Computed values

Ba₂AlTaO₆ (space group Fm3̄m), at a pressure of 5 GPa by DD-PBE0 => calculated lowest direct bandgap 5.540 eV
β-SrBr2 (space group Fm-3m) by DFT (LDA) => cell volume per atom 31.1 Å^3/atom; vs experiment: SrBr2 (P4/n): volume 32.08 Å³/atom (diffraction)
InNbO4 (space group Pnc2), +1.2% biaxial strain in the (001) plane by PET-OMat-S (machine-learned potential) => cell volume per atom 12.9 Å^3/atom; vs experiment: unstrained InNbO4 (P2/c): volume 11.96 Å³/atom (diffraction)
CuY2S3 (space group P-3m1) by DFT (PBEsol) (remark: without LO-TO splitting) => highest Γ-point phonon frequency 316 cm-1
Be₂Zn₂STe₃ (space group Pm) by DFT (r2SCAN) => cell volume per atom 23.3 Å^3/atom
CaCd₂Ag₂ (space group I4/mmm) by MS2 (remark: doubtful: it includes the strain energy of another functional's geometry) => E_form -0.11 eV per atom
CuCNO (space group P63mc) by WC (remark: doubtful) => m_h* (harmonic average over directions) 2.133 m_0
RuPb₂ (space group I4/mcm), at a pressure of 3 GPa by r²SCAN+SOC => cell volume per atom 21.1 Å^3/atom
NaCl-type SrO by DFT (PBEsol) (remark: without LO-TO splitting) => highest Γ-point phonon frequency 203 cm-1; vs experiment: highest zone-centre phonon 224 cm⁻¹
Sn₉C (space group R3m) by DFT (r2SCAN) => calculated VBM–CBM gap 0.00 eV
half-Heusler HfIrSb by DFT (PBEsol) (remark: without LO-TO splitting) => highest Γ-point phonon frequency 177 cm-1
LaSb₂O₄I (space group P4/mmm) by hybrid DFT (HSE06) => cell volume per atom 18.3 Å^3/atom
Zr4AuCu (space group Cmmm) by optPBE-vdW => E_form -0.29 eV per atom
V₆IrGa (space group Pm3̄) by hybrid DFT (HSE06) => calculated VBM–CBM gap 0.00 eV
SrCdWMoO8 (space group I-4) by PET-OMat-S (machine-learned potential) => cell volume per atom 14.1 Å^3/atom
Ti₂ZnAl (space group I4/mmm) by LAK => density of states within about 0.2 eV of the Fermi energy 0.909 states/eV per atom, Fermi velocity averaged over the Fermi surface 3.192 10⁵ m/s
ReSSe (space group F-43m) by HISS => m_h* (harmonic average over directions) 0.485 m_0
NbRuCuAl (space group F4̄3m) by SevenNet-l3i5 (machine-learned potential) => cell volume per atom 14.5 Å^3/atom
Ag₃VSSe₃ (space group R3m) by r²SCAN+rVV10 => m_h* (harmonic average over directions) 0.633 m_0
Sc₂B (space group P3̄m1) by r²SCAN+D3(BJ) => cell volume per atom 20.9 Å^3/atom
IrZnIn₂ (space group P6₃/mmc) by DFT (r2SCAN) => E_form -0.24 eV per atom
Al3GaN2AsP (space group Cm) by r²SCAN+SOC (remark: doubtful: it includes the strain energy of another functional's geometry) => E_form -0.66 eV per atom
SrTiF₆ (space group R3̄m) by DFT (PBEsol) => elastic stiffness coefficient c33 119.9 GPa, elastic stiffness coefficient c44 18.38 GPa, polycrystalline Poisson's ratio ν (Hill average) 0.386, v_L (polycrystal) 4.556 km/s, S-wave velocity of the polycrystalline material 1.965 km/s, elastic-constant Debye temperature T_D 282.1 K
Mg2LaAs2 (space group P-3m1) by r²SCAN+SOC => cell volume per atom 24.1 Å^3/atom